With HSE, we obtain for As substituting for O in delafossite ScCuO2 (R-3m) (7.14% As) a computed widest gap near the Fermi level of 1.632 eV, a computed gap between filled and empty levels of 0.775 eV, a net spin moment of the cell of 1 μB and a largest spin moment on one atom of 0.355 μB. Measurements on undoped ScCuO2 (3-layer polytype, R-3m) find an optical gap of 3.88 eV (powder, UV-vis absorption spectra).
Calculations on the (100) face of rubidium chromium chloride (Rb2CrCl4) (I4/mmm) (d_slab = 7.4 Å) with r²SCAN yield an electron affinity of 3.49 eV.
Calculations on the Y-Ir-Ni compound Y2IrNi3 (R-3m) with M11-L yield a density of states within about 0.4 eV of the Fermi level of 0.702 states/eV per atom.
With r2SCAN+D3(BJ), we obtain for a sheet of In2Sb4Se4Te5 (Cm) (1 layer thick) a cleavage energy of 0.31 J/m2.
Calculations on neutral v_{O} (site 2 of 3) in lithium scandium ruthenium oxide (LiSc2RuO6) (P21/c) (40 atoms per supercell, pure elements as reference) with r²SCAN (remark: not the ground state) yield a formation energy of 3.99 eV.
Calculations on Sc_{Ga} in SC16 AsGa (1 of 16 replaced) with GGA-PBEsol yield a substitution energy of -1.07 eV.
Calculations on the (001) surface of CaPb4S5 (Immm) (10.4 Å film) with LAK yield an electron affinity of 3.53 eV.
Calculations on PtS6SeTe (Cm) with AK13 yield a computed band gap of 0.98 eV.
With HSE, we obtain for ordered Sr0.8Ca0.2O(001) (I4/m) (d_slab = 7.6 Å) an electron affinity of 0.91 eV.
With r²SCAN, we obtain for In_{Pd} in Fe-Rh-Pd compound Fe2RhPd (P4/mmm) (1 of 8 replaced) (remark: doubtful: it includes the strain energy of another functional's geometry) a substitution energy of 0.75 eV.
Calculations on hafnium niobium silver germanide (HfNb3Ag4Ge8) (I4mm) with GGA-PBEsol yield a formation energy of -0.26 eV/atom.
Calculations on the (11-20) surface of Y4SnC2Bi (P-6m2) (9.0 Å film) with HISS yield a computed band gap of 0.00 eV.
With r2SCAN+rVV10, we obtain for the (010) face of Co-Pt-Ni compound CoPt2Ni3 (Cm) (d_slab = 5.3 Å) (remark: doubtful: it includes the strain energy of another functional's geometry) a surface energy of 2.51 J/m2.
With r²SCAN, we obtain for C2S2Ti3Zr(11-20) (P3m1) (d_slab = 8.1 Å) a surface energy of 2.29 J/m2.
Calculations on Sb substituting for Pb (site 2 of 2) in PbO (P63mc) (1 in 16) with rVV10 yield a substitution energy of 0.58 eV.
With r2SCAN+rVV10, we obtain for Ru6TaMo5Ni4 (Fmm2) (remark: doubtful: it includes the strain energy of another functional's geometry) a formation energy of 0.06 eV/atom.
Calculations on the (11-20) surface of Hg2Zn2S3Te (P3m1) (6.1 Å film) with HSE yield an ionization potential of 5.96 eV.
Calculations on Pd_{Pt} (site 4 of 5) in Pt-Cu compound Pt5Cu3 (P1) (1 of 15 replaced) with r²SCAN yield a substitution energy of 0.04 eV.
Calculations on Cd_{In} in HInO2 (P213) (1 of 8 replaced) with optB86b-vdW (remark: doubtful: it includes the strain energy of another functional's geometry) yield a substitution energy of 2.94 eV.
Calculations on Cd2MgSTe2(010) (Imm2) (d_slab = 6.6 Å) with HSE yield an electron affinity of 3.52 eV.
Calculations on the (11-20) face of magnesium cadmium mercury sulfide (MgCdHg3S5) (R3m) (d_slab = 8.3 Å) with GGA-PBEsol yield a computed band gap of 1.23 eV.
With DFT-LDA, we obtain for Mg2SSe2Zn(100) (Cmc21) (d_slab = 18.5 Å) (remark: doubtful: it includes the strain energy of another functional's geometry) a surface energy of 0.58 J/m2.
Calculations on Lu3S2Se2 (P-1) with r²SCAN yield a volume of 23.6 Å³/atom.
Calculations on the (10-11) face of Ag-Cu compound Ag2Cu3 (R-3m) (d_slab = 7.0 Å) with HSE yield a computed band gap of 0.00 eV.
Calculations on the (010) face of potassium thallium bromide (KTl2Br3) (Immm) (d_slab = 9.8 Å) with PET-OMat-S (machine-learned potential) yield a surface energy of 0.08 J/m2.
With rMS-RPBEl, we obtain for the (010) face of rubidium lithium arsenide (Rb2LiAs) (Cmcm) (d_slab = 12.3 Å) (remark: doubtful) a work function of 2.35 eV.
With GW (G₀W₀@HSE06), we obtain for Br_{F} in potassium fluoride (KF) (Pm-3m) (1 of 16 replaced) a computed widest gap near the Fermi level of 9.752 eV and a computed gap between filled and empty levels of 9.752 eV. In the lab, undoped KF (Fm-3m) shows a band gap of 10.8 eV.
Calculations on Sb_{Si} in A15 Nb3Si (Pm-3n) (1 of 8 replaced) with GGA-PBEsol yield a density of states within about 0.4 eV of the Fermi level of 1.037 states/eV per atom.
With r²SCAN, we obtain for Hg3STe2(100) (Cmc21) (d_slab = 6.7 Å) a mean distance to the nearest neighbour of 2.662 Å, a distance between the film's outermost nuclei of 4.847 Å and a shortest distance between two atoms of 2.570 Å.
Calculations on Si_{As} (site 1 of 3) in As3Ga5PSb (R3m) (1 of 12 replaced) with r²SCAN yield a substitution energy of 1.10 eV.
Calculations on Bi_{Se} in Cu2GeHgS2Se2 (C2) (1 of 8 replaced) with r²SCAN yield a lattice constant a of 12.24 Å, a lattice constant b of 5.650 Å, a lattice constant c of 5.687 Å, a mean distance from the doped site to its 4 nearest neighbours of 2.683 Å and a change in volume per atom of 1.865 %.
With r²SCAN, we obtain for the Fe-Co-Ni-Au compound Fe2Co2Ni3Au5 (Cm) a magnetic moment of 1.06 μB/atom.